Calculated properties

GaAl4BN6 (Cm) by DFT (PBEsol) (remark: without LO-TO splitting) => top zone-centre optical mode 957 cm^-1
rhombohedral SiCl3 (R-3, #148), at 2 GPa by HSE06+D3 => atomic volume 26 Å³ per atom
rhombohedral BaCu2Ni (R3m, #160), in the unit cell of BaIr2Ni by DFT-LDA => density of states within about 0.2 eV of the Fermi energy 0.589 states/eV per atom, Fermi velocity averaged over the Fermi surface 4.583 10⁵ m/s
tetragonal SrPbSSe (P4/mmm, #123) by HSE06 hybrid DFT => atomic volume 29 Å³ per atom
perovskite barium tin oxide by MS-PBEl => atomic volume 14 Å³ per atom [observed: volume = 13.87 Å³/atom (diffraction)]
tetragonal Y2AsN (P4/mmm, #123), at 2.5 GPa by r2SCAN meta-GGA => atomic volume 20 Å³ per atom
Ti2RhAl3 (P3m1) by rSCAN => atomic volume 16 Å³ per atom
trigonal Sn3SSe5 (P3m1, #156), in the unit cell of Pt3SSe5 by r2SCAN+D3(BJ) => density of states within about 0.2 eV of the Fermi energy 0.051 states/eV per atom
trigonal KScSe2 (P-3m1, #164) by r2SCAN meta-GGA => atomic volume 26 Å³ per atom
trigonal Al3B3As4Sb2 (P3m1, #156), biaxially strained by -0.75% in the (0001) plane by r2SCAN+SOC => atomic volume 20 Å³ per atom
cubic HfIrAl (F-43m, #216) by DFT (PBEsol) => formation energy from the elements -0.7 eV per atom
rhombohedral AlIn3O6 (R3, #146) by SevenNet-0 (machine-learned potential) => c44 59.83 GPa, ν (Hill average) 0.323, aggregate compressional wave velocity VP 6.167 km/s, aggregate shear-wave velocity VS 3.151 km/s, Debye temperature from elastic constants 459.0 K